First-principles data

Crystal & Symmetry & Case & Theory & Remark & Result & experimental value \\
\hline
Sc4SSeTe4 & C2/m & - & SevenNet-l3i5 (machine-learned potential) & doubtful: it includes the strain energy of another functional's geometry & formation energy -1.39 eV/atom & - \\
Hf3CrN4 & Pm-3m & - & HSE & - & max. atomic spin moment m$_s$ 3.491 Bohr magnetons & - \\
Cr$_2$FeSe$_4$ & Fd$\bar{3}$m, No. 227 & - & GGA-PBEsol & - & formation energy -0.36 eV/atom & - \\
SnCdSSe & Pm & - & DFT-LDA & - & lowest q = 0 optical phonon frequency ν$_{opt}$ (minus sign if imaginary) 16.63 cm⁻¹ & - \\
MnSb$_2$F$_{12}$ & P$\bar{1}$, No. 2 & - & rev-vdW-DF2 & - & formation energy -2.35 eV/atom & - \\
PdCo$_3$Si$_8$ & Pmmm, No. 47 & - & GGA-PBEsol & - & cell volume per atom 13.2 A^3/atom & - \\
ZnCdSi$_2$O$_6$ & R3, No. 146 & - & GGA-PBEsol & - & cell volume per atom 9.8 A^3/atom & - \\
SnGe & F-43m & -0.5% uniaxial strain along [111] & GGA-PBE & - & unit-cell edge length a 6.208 Å; theoretical density 5.311 g/cm³; avg. NN distance r$_{NN}$ 2.685 Å; shortest Sn nearest-neighbour distance 2.685 Å; maximum distance from Sn to its first-shell neighbors 2.689 Å; average transverse strain 0.105 % & - \\
Ni$_9$W$_3$Sm & Imm2, No. 44 & - & GGA-PBE & - & unit-cell edge length a 4.712 Å; b 8.592 Å; unit-cell parameter c 8.546 Å & - \\
As$_2$AlB$_3$N$_6$ & P3m1, No. 156 & at 8 GPa & r²SCAN & - & density of states within about 0.4 eV of the Fermi energy 0.171 states/eV per atom & - \\
ordered Pt$_2$Ge$_{0.5}$Si$_{0.5}$ & P$\bar{6}$m2, No. 187 & - & r2SCAN+rVV10 & - & computed E$_{gap}$ 0.00 eV & - \\
ordered Sn$_{0.1}$Si$_{0.4}$Ge$_{0.5}$ & I$\bar{4}$, No. 82 & +1% uniaxial strain along [100] & GFN1-xTB (tight binding) & - & conduction-band effective mass 0.32 m0 & - \\
ordered GaP$_{0.2}$As$_{0.8}$ & I$\bar{4}$, No. 82 & +0.75% biaxial strain in the (001) plane & PBE0 & - & computed lowest direct bandgap 1.804 eV & unstrained GaP0.2As0.8 (alloy, F-43m): band gap = 1.62 eV (300 K) \\
rock-salt MnTe & Fm-3m & - & GGA-PBEsol & not the ground state & density of states within about 0.2 eV of the Fermi energy 0.636 states/eV per atom; average Fermi velocity 5.266 10⁵ m/s; spin polarisation near the Fermi level -18.69 %; max. atomic spin moment m$_s$ 4.240 Bohr magnetons & MnTe (NiAs type, P63/mmc): ordered moment = 5 μB (for Mn) \\
LaFeO$_3$ (lanthanum iron oxide) & R$\bar{3}$c, No. 167 & spins ferromagnetic & GGA-PBE & - & density of states within about 0.2 eV of the Fermi energy 0.501 states/eV per atom; spin polarisation near the Fermi level -64.77 %; max. atomic spin moment m$_s$ 2.520 Bohr magnetons & LaFeO3 (Pnma): ordered moment = 4.6 μB (for Fe) \\
Y$_2$AsPS$_8$ & I$\bar{4}$m2, No. 119 & - & GGA-PBEsol & - & cell volume per atom 23.5 A^3/atom & - \\
cubic K3RbNa4S4 & P-43m & - & GGA-PBEsol & - & computed lowest direct bandgap 2.241 eV & - \\
ordered Cd$_{0.75}$Zn$_{0.25}$Se & Cm, No. 8 & +2% biaxial strain in the (010) plane, other dimensions held & GGA-PBEsol & - & harmonic average of the effective mass of holes over crystal directions 0.148 m0; avg. in-plane stress (+ = tension) 2.276 GPa & - \\
Ba2TiPbO6 & Amm2 & -1.5% biaxial strain in the (001) plane & GGA-PBE & - & conduction-band effective mass 0.90 m0 & - \\
rock-salt indium monoantimonide & Fm$\bar{3}$m, No. 225 & - & DFT-LDA & - & density of states within about 0.2 eV of the Fermi energy 0.615 states/eV per atom; average Fermi velocity 10.21 10⁵ m/s & - \\
CaZrO3 & P4mm & on the lattice of PbZrO3 & GGA-PBE & without LO-TO splitting & highest optical phonon frequency at Γ 561 cm⁻¹ & - \\
ordered Na$_{0.5}$Li$_{0.5}$C & Imm2, No. 44 & +3% biaxial strain in the (010) plane & PET-OMAD-S (machine-learned potential) & - & cell volume per atom 15.8 A^3/atom & - \\
CoCu & P-6m2 & - & r²SCAN & - & cell volume per atom 11.3 A^3/atom & - \\
hexagonal nickel sulphide & - & +2.4% biaxial strain in the (0001) plane, other dimensions held & GGA-PBEsol & - & avg. NN distance r$_{NN}$ 2.380 Å; shortest Ni nearest-neighbour distance 2.380 Å; maximum distance from Ni to its first-shell neighbors 2.538 Å & - \\